r²SCAN run on CaCdHgF6 (space group Imm2) (remark: without LO-TO splitting) finished: highest phonon wavenumber at q = 0 (without LO–TO splitting) = 381 cm^-1
r²SCAN run on SrAs3 (space group C2/m) finished: crystal density = 4.991 g/cm3, nearest-neighbor distance averaged over all atoms = 2.621 Å, unit-cell edge length a = 11.82 Å, b lattice parameter = 7.904 Å, unit-cell parameter c = 4.843 Å, lattice angle β of the conventional cell = 113.3 ° [observed: a = 9.61 Å (quoted crystal data, on the paper's own axes)]
r²SCAN run on AgTl4Br3I2 (space group C2/m, No. 12) finished: crystal density = 6.421 g/cm3, nearest-neighbor distance averaged over all atoms = 3.085 Å, unit-cell edge length a = 16.50 Å, b lattice parameter = 4.635 Å, unit-cell parameter c = 11.56 Å, lattice angle β of the conventional cell = 123.9 °
GGA-PBEsol run on Zr2HfGeO8 (space group Cmm2, No. 35) finished: atomic volume = 11.8 Å³ per atom
SevenNet-l3i5 (machine-learned potential) run on Au2KPSe4 (space group I222, No. 23), P = 3 GPa (remark: doubtful: it relaxed to a cell whose proportions differ from the given one's by over 8%) finished: lowest ω_opt(Γ) (< 0 if imaginary) = -29.83 cm^-1
MACE-MPA-0 (machine-learned potential) run on Cu3TaTi2 (space group Pmmm, No. 47) finished: formation energy per atom = 0.00 eV per atom
GGA-PBEsol run on InZnBa4 (space group P4/mmm, No. 123) (remark: doubtful) finished: DOS near EF (about ±0.2 eV) = 0.773 states/eV per atom
AM05 run on Zn2CdS2Se (space group Cmc21) finished: atomic volume = 22.1 Å³ per atom
HSE run on SnMnNa2S4 (space group I-4, No. 82), +1% isotropic strain within the (001) plane finished: calculated VBM–CBM gap = 3.03 eV [observed: unstrained NaSn0.5Mn0.5S2 (alloy, trigonal, R-3m): band gap = 0.7 eV]
DFT-LDA run on LaBi2O4Br (space group P4/mmm) finished: calculated VBM–CBM gap = 0.95 eV
PET-OMat-S (machine-learned potential) run on ordered Cd0.5Hg0.25Mg0.25S (space group Pmm2, No. 25) finished: lowest ω_opt(Γ) (< 0 if imaginary) = 32.57 cm^-1
GW (G0W0@r²SCAN) run on ordered Mg0.25Zn0.75S (space group P-43m, No. 215), -1.5% isotropic strain within the (001) plane finished: calculated lowest direct bandgap = 3.907 eV [observed: Mg0.25Zn0.75S (alloy, P63mc): band gap = 3.95 eV (film, 300 K, optical transmission)]